Calculated properties

Formula; Symmetry; Case; Theory; Remark; Result; experimental value
RaAgSF; P4/nmm; -; SCAN0; -; theoretical E_gap 3.25 eV; -
GaBr2; C2/m; -; LAK; -; "reciprocal of the direction-averaged inverse hole effective mass 1.026 mₑ; median of the energy distribution of optical transitions 7.500 eV"; -
CrCo2Sn; Fm-3m; -; PBEsol+SOC; -; "density of electronic states g(E) within roughly 0.2 eV on either side of the Fermi level 0.641 states/eV per atom; largest local spin magnetic moment μ_spin 2.233 μ_B; maximum absolute local orbital moment 0.029 μ_B"; -
Be2BO3H; R-3c; +3% biaxial strain in the (0001) plane; HSE06+BSE; -; "EB of the lowest-lying direct exciton 1.372 eV; lowest dipole-allowed exciton energy 6.274 eV; RI at 589 nm (incl. excitons) 1.668"; -
C2H6Cd; P21/c; at 4 GPa; r2SCAN+D3(BJ); -; lowest Γ-point phonon frequency excluding acoustic modes (imaginary reported as negative) 38.59 1/cm; -
Pb3SSe2; P-3m1; +1.5% biaxial strain in the (0001) plane, other dimensions held; r²SCAN; without LO-TO splitting; highest-frequency Γ mode without LO–TO splitting 194 1/cm; -
BaYCu2Ga2; P-3m1; -; SCAN; -; density of electronic states g(E) within roughly 0.2 eV on either side of the Fermi level 0.618 states/eV per atom; -
Rb2Li2ZrS4; C222; -; TASK; -; reciprocal of the direction-averaged inverse hole effective mass 1.331 mₑ; -
Al4As3N; Pm-3m; -; HSE06; -; theoretical E_gap 0.00 eV; -
MgCoIr2B; P4/mmm; -; r²SCAN; -; density of electronic states g(E) within roughly 0.2 eV on either side of the Fermi level 0.510 states/eV per atom; -
MgZn6S6Se; R3m; -1% biaxial strain in the (0001) plane; PBEsol; -; atomic volume 19.9 Å³ per atom; -
MoRu2Zn; Fm-3m; -; AM05; -; incompressibility 275 GPa; -
FeIr8; I4/mmm; -; r2SCAN+rVV10; -; "spin polarization ratio near the Fermi energy 13.37 %; largest local spin magnetic moment μ_spin 3.086 μ_B"; -
Ca2BiTaO6; Fm-3m; -; PBEsol; -; atomic volume 15.0 Å³ per atom; -
PrRuSi; P4/nmm; -; SevenNet-0 (machine-learned potential); -; atomic volume 21.1 Å³ per atom; volume = 20.15 Å³/atom (diffraction)
CoAl6Ge2; P-6; -3% uniaxial strain along [11-20]; PBEsol; -; theoretical E_gap 0.00 eV; -
KScO2; P63/mmc; at 10 GPa; HSE06; -; "c33 269.0 GPa; c44 63.53 GPa; ν (Hill average) 0.268; polycrystalline longitudinal sound velocity 8.265 km s⁻¹; polycrystalline transverse sound velocity 4.655 km s⁻¹; Debye temperature ΘD from the average sound velocity 660.9 K"; -
Mn5Fe; Amm2; -; SevenNet-0 (machine-learned potential); -; lowest Γ-point phonon frequency excluding acoustic modes (imaginary reported as negative) 89.19 1/cm; -
HfSnS3Se; Cm; -0.8% uniaxial strain along [010]; HSE06+D3(BJ); -; theoretical minimum direct energy gap 1.169 eV; -
ScAgSe2; P3m1; -; r²SCAN; -; "reciprocal of the direction-averaged inverse hole effective mass 0.359 mₑ; Voigt–Reuss–Hill shear modulus 16.78 GPa; Young's modulus (Voigt–Reuss–Hill average) 46.25 GPa; c11 94.07 GPa; c12 41.23 GPa"; -
Mg2Mn2S3Se; Cm; +3% uniaxial strain along [001]; HSE06; -; "lattice parameter a 6.877 Å; lattice parameter b 4.034 Å; lattice parameter c 13.85 Å; ρ_calc 2.941 g/cm^3; avg. NN distance rNN 2.466 Å; minimum first-shell coordination distance d_min of Mn 2.452 Å"; -
VPd3; Fmmm; -; WC; -; net magnetic moment μ 0.00 μB per atom; -
YScNb3C4; Cm; +2.4% biaxial strain in the (001) plane; HSE06; -; theoretical E_gap 0.00 eV; -
MgSn3PbSe5; Cm; +1% uniaxial strain along [001]; HSE06; -; theoretical minimum direct energy gap 0.933 eV; -